ordered ZnTe0.5Se0.5 (space group I-42d) by HSE06 => calculated least direct gap 2.13 eV, density 5.40 g/cm³, energy above competing phases 15 meV/atom [observed: ZnTe0.5Se0.5 (alloy, F-43m): band gap = 2.12 eV]
zinc blende boron arsenide by r²SCAN => formation energy -0.10 eV/atom
TaW (space group Cmmm) by the Boltzmann equation for a metal (r2SCAN, scaled by Ziman's formula, with PBEsol's spin-orbit correction) => phonon-limited resistivity at 77 K by Ziman's formula in r2SCAN, with any correction for spin-orbit coupling 1.24 μΩ cm
indium antimonide by HSE06+D3 => calculated band gap 0.61 eV [observed: band gap = 0.18 eV (zincblende, 298 K)]
Mn3Si (space group I4/mmm), double counting: fixed, bands: r2scan, kelvin: 600, wavelength: 5000 by r2SCAN+DMFT at 600 K with a fixed double counting => paramagnet's gap in DMFT's optics 0.0 eV, reflectance at 5000 nm by DMFT 84 %, absorption coefficient at 5000 nm by DMFT 29.0 per μm, weight of the conductivity under 0.5 eV by DMFT, as a share of the bands' 56 %, solar absorptance of a flat surface by DMFT 35 %, daylight transmittance of a metal's 10 nm film by DMFT 19 % [observed: Mn3Si (Fm-3m): band gap = 0 eV (metallic, no gap)]
HoFeO3 (space group Pnma) by r2SCAN+U (remark: 4f levels left out) => calculated least direct gap 2.69 eV [observed: optical gap = 2.07 eV (taking the gap as direct, at room temperature, from a Tauc plot of absorbance, on a polycrystal)]
Zr3O3N2 (space group Cmcm), (023) surface by r²SCAN => surface energy 1.18 J/m2
stannite copper zinc germanium selenide by r²SCAN => shear modulus 30 GPa, Young's modulus 79 GPa
CaLa2Se4 (space group Fd-3m) by r2SCAN+rVV10 => magnetic moment 0.00 μB/atom
BaPb6Sn2 (space group P4/mmm) by r2SCAN with the coupling to phonons => Sommerfeld coefficient γ in r2SCAN 16.15 mJ/(mol K²)
As2TeSe2 (space group R3m) by r²SCAN => formation energy -0.05 eV/atom
Sr4V4O11 (space group Cmmm) by time-dependent r2SCAN => main peak of electron energy loss by TDDFT 30.9 eV
Hf2(CN2)N2 (space group P-3m1) by r²SCAN => formation energy -1.31 eV/atom
Gd2MoO6 (space group C2/c) by r2SCAN+U => density 7.07 g/cm³, energy above competing phases -51 meV/atom
Ba3InN (space group C2/m) by HSE06 => calculated band gap 0.00 eV
Mo3B4 (space group Immm) by isotropic Eliashberg theory in r2SCAN => superconducting temperature by isotropic Eliashberg theory 12.2 K
CaHgO2 (space group R-3m), temperature: 300, mass of: Hg, mass: 112.4 by Boltzmann equation in r2SCAN, with Hg's mass set to 112.4 => share of the lattice thermal conductivity that is tunnelling between modes at 300 K by the Boltzmann equation in r2SCAN, with one element's mass changed 1.03 %, share of the heat-carrying phonons' scattering that is by four-phonon collisions at 300 K by the Boltzmann equation in r2SCAN, with one element's mass changed 6.6 %, free path beyond which half of the heat is carried at 300 K by the Boltzmann equation in r2SCAN, with one element's mass changed 58.9 nm, lattice thermal conductivity along a at 300 K by the Boltzmann equation in r2SCAN, with one element's mass changed 15.58 W/(m K), lattice thermal conductivity along b at 300 K by the Boltzmann equation in r2SCAN, with one element's mass changed 15.58 W/(m K), lattice thermal conductivity along c at 300 K by the Boltzmann equation in r2SCAN, with one element's mass changed 23.20 W/(m K)
Os2NbGa(110) (space group Fm-3m) by r²SCAN => work function 4.60 eV
lead aluminate (space group Ama2) by r²SCAN => magnetic moment 0.00 μB/atom
PbMn2O6 (space group P-31m) by r2SCAN+U => gain of a spin spiral over the lowest collinear order 0.7 meV per magnetic atom, twist of the spin spiral 255 ° per nm, period of the spin spiral 14 Å, angle from collinear of the spiral's nearest spins that turn 86 °
Zn3MnFe8O16 (space group P-4m2) by Boltzmann equation in r2SCAN+U => share of the lattice thermal conductivity that is tunnelling between modes at 300 K by the Boltzmann equation in r2SCAN+U 3.00 %, mean width of the phonons, as a share of their frequency, at 300 K by the Boltzmann equation in r2SCAN+U 1.90 %
RbSc(SeO3)2 (space group R-3m) by HSE06 => calculated least direct gap 5.09 eV, calculated band gap with spin-orbit coupling 4.87 eV [observed: RbSc(SeO3)2 (P63mc): optical gap = 4.9 eV (298 K, UV-vis diffuse reflectance)]
ordered Mg0.5Cd0.5Se0.5S0.5 (space group P3m1) by r²SCAN => density 4.00 g/cm³, energy above competing phases 52 meV/atom, cohesive energy 3.23 eV/atom
BaY2PdO5 (space group P4/mbm) by r²SCAN => formation energy -2.96 eV/atom